When Sc4PtNi2Sn (space group R-3m) (on the lattice of Sc4PtNi2Ga) is calculated with r2SCAN, the average nearest-neighbour interatomic distance is 2.723 Å and the average distance from the Sn site to its 14 nearest neighbors is 2.980 Å.

When ordered Sn0.25Si0.75O2 (space group Immm, #71) ([100] axis strained uniaxially by -0.75%) is calculated with r2SCAN, the calculated energy band gap is 4.6 eV.

When HgFeC4N4S4 (space group I-4, #82) is calculated with r2SCAN, the atomic volume is 20 Å3/atom.

We ran r2SCAN on Nb3Al2 (space group P4/mbm) and found that its electronic density of states near the Fermi level (within about 0.2 eV) is 0.372 states/eV per atom.

When C5H6O2 (space group P2_1/c, #14) (P = 3 GPa) is calculated with r²SCAN+D3(BJ), the atomic volume is 7 Å3/atom. When C5H6O2 (P21/c) at ambient pressure is measured, the volume is 9.14 Å³/atom (163 K, diffraction).

When HfGaS2 (space group R-3m, #166) is calculated with LDA, the electronic density of states near the Fermi level (within about 0.2 eV) is 0.458 states/eV per atom and the average band velocity magnitude at EF is 5.428 10⁵ m/s.

When InBi4Se7 (space group P-3m1, #164) is calculated with HSE06, the calculated energy band gap is 0.0 eV.

We ran PBEsol on Ca4Ir2NiPtN4 (space group Fmmm, #69) and found that its electronic density of states near the Fermi level (within about 0.4 eV) is 0.375 states/eV per atom.

We ran r²SCAN+rVV10 on Cs2PdHg2Cl8 (space group C2/m) (on the lattice of Tl2PdHg2Cl8) and found that its average nearest-neighbour interatomic distance is 2.478 Å and its average distance from the Cs site to its 10 nearest neighbors is 3.390 Å.

When C2HgN2Se2 (space group C2/m, #12) (P = 2 GPa) is calculated with LDA, the atomic volume is 17 Å3/atom.

When GaSiP (space group R3m, #160) is calculated with HSE06, the electron effective mass m* is 0.32 m_0.

We ran MACE-MPA-0 (machine-learned potential) on Ti3TaTl2C2 (space group P3m1, #156) (P = 3 GPa) and found that its atomic volume is 15 Å3/atom.

We ran r²SCAN+rVV10 on titanium disulfide (space group P6_3mc, #186) and found that its density is 3.161 g/cm³, its average nearest-neighbour interatomic distance is 2.420 Å, its unit-cell parameter a is 3.414 Å, its length of lattice vector c is 11.66 Å and its average distance from the Ti site to its 6 nearest neighbors is 2.421 Å. Experiment gives TiS2 (P-3m1) a density of 3.22 g/cm³ (approximate).

When ordered Ba0.25Ca0.75O (space group Pm-3m, #221) (keeping the SrCa3O4 lattice) is calculated with PBEsol (remark: doubtful: two programs disagree under PBEsol), the single-crystal elastic constant C11 is 291.2 GPa, the Poisson's ratio (Hill) is 0.296 and the longitudinal sound velocity vl (polycrystalline) is 7.235 km s⁻¹.

We ran LDA on NbTiMoS6 (space group P3m1) (+2% biaxial strain in the (0001) plane) (remark: doubtful: the average over energy may be far from the value at the Fermi level itself, and can even change the other way) and found that its electronic density of states near the Fermi level (within about 0.2 eV) is 0.543 states/eV per atom.

When CuMn2Se4 (space group C2/m) is calculated with PBEsol, the electronic density of states near the Fermi level (within about 0.2 eV) is 0.712 states/eV per atom, the spin polarisation near the Fermi level is -24.08 % and the largest on-site spin moment is 2.978 μB.

We ran SevenNet-0 (machine-learned potential) on Sc2Ti2BiSb (space group I4mm, #107) and found that its formation energy per atom is -0.6 eV per atom.

We ran MACE-MPA-0 (machine-learned potential) on Ir4Co (space group R-3m, #166) and found that its single-crystal elastic constant C44 is 165.8 GPa, its Poisson's ratio (Hill) is 0.274, its longitudinal sound velocity vl (polycrystalline) is 5.580 km s⁻¹, its polycrystalline transverse sound velocity is 3.114 km s⁻¹ and its elastic Debye temperature θD is 429.1 K.

When potassium hexafluorostannate (space group Fm-3m, #225) is calculated with PBEsol, the formation energy per atom is -2.7 eV per atom.

We ran SevenNet-l3i5 (machine-learned potential) on ordered GeS0.5Te0.5 (space group Pmc2_1, #26) (remark: doubtful: it relaxed to a cell whose proportions differ from the given one's by over 8%) and found that its formation energy per atom is -0.1 eV per atom.

We ran MEAM (force field) on MnFe8Ni3 (space group Pmmm, #47) and found that its atomic volume is 12 Å3/atom.

When YNbSe4 (space group I41/a) (at 4 GPa) is calculated with SevenNet-l3i5 (machine-learned potential) (remark: doubtful: it relaxed to a cell whose proportions differ from the given one's by over 8%), the atomic volume is 24 Å3/atom.

When alpha-nickel molybdate (+0.8% (001) biaxial strain) is calculated with r2SCAN (remark: doubtful), the harmonic average of the effective mass of holes over crystal directions is 1.526 m_0.

When Mg3S2Se (space group Cm, #8) is calculated with HSE06, the formation energy per atom is -1.5 eV per atom.

We ran r2SCAN on Y4As3 (space group R-3m, #166) (P = 4 GPa) and found that its electronic density of states near the Fermi level (within about 0.2 eV) is 0.395 states/eV per atom.

When Sr3CoZnO6 (space group R-3c) (no spin) is calculated with PBEsol, the electronic density of states near the Fermi level (within about 0.4 eV) is 0.601 states/eV per atom and the E − E(FM start) is 105.8 meV per Co atom.

We ran PET-OMAD-S (machine-learned potential) on LiMgPt3Si (space group R3m, #160) and found that its formation energy per atom is -0.8 eV per atom.

We ran LDA on SrPbTeO6 (space group P312, #149) (remark: doubtful: it includes the strain energy of another functional's geometry) and found that its formation energy per atom is -1.8 eV per atom.

We ran PBEsol on BeMg3S2Se2 (space group R3m, #160) ((10-10) biaxial strain, ε∥ = -2.25%, ε⊥ = 0) (remark: doubtful) and found that its electron effective mass m* is 0.25 m_0.

When anticotunnite magnesium silicide ([001] axis strained uniaxially by +1.6%) is calculated with r2SCAN, the unit-cell parameter a is 6.977 Å, the b-axis lattice constant is 4.166 Å, the length of lattice vector c is 8.108 Å, the density is 2.162 g/cm³, the average nearest-neighbour interatomic distance is 2.709 Å and the shortest bond length from Si to its first coordination sphere is 2.657 Å. Experiment gives unstrained Mg2Si (Fm-3m) a density of 2 g/cm³ (300 K, X-ray).

We ran sX-LDA on silver antimony telluride (space group Amm2, #38) (remark: doubtful: it includes the strain energy of another functional's geometry) and found that its ΔE (vs. Cmmm phase) is 36.22 meV/atom.

We ran GAM on CaCuF6 (space group R-3) and found that its calculated energy band gap is 0.0 eV.